## PtBaSi [P213, #198]
OFR2 results
density of states within about 0.4 eV of the Fermi level: 0.296 states/eV per atom

## CdPbS2 [P3m1, #156]
HSE06@PBE results
calculated smallest direct gap: 2.508 eV

## Sc5Si4 [C2/m]
PBEsol results
density of states within about 0.2 eV of the Fermi level: 0.671 states/eV per atom
shear modulus (Hill average): 66.28 GPa
Young's modulus (Hill average): 162.6 GPa
Poisson's ratio (Hill average): 0.227
longitudinal speed of sound in a polycrystal: 7.421 km/s
transverse speed of sound in a polycrystal: 4.411 km/s

## PtGe [P63/mmc, #194]
RPA@r²SCAN results
formation energy: -0.4 eV/atom
measured: PtGe (Pnma): formation enthalpy = -91 kJ/mol (by direct synthesis calorimetry)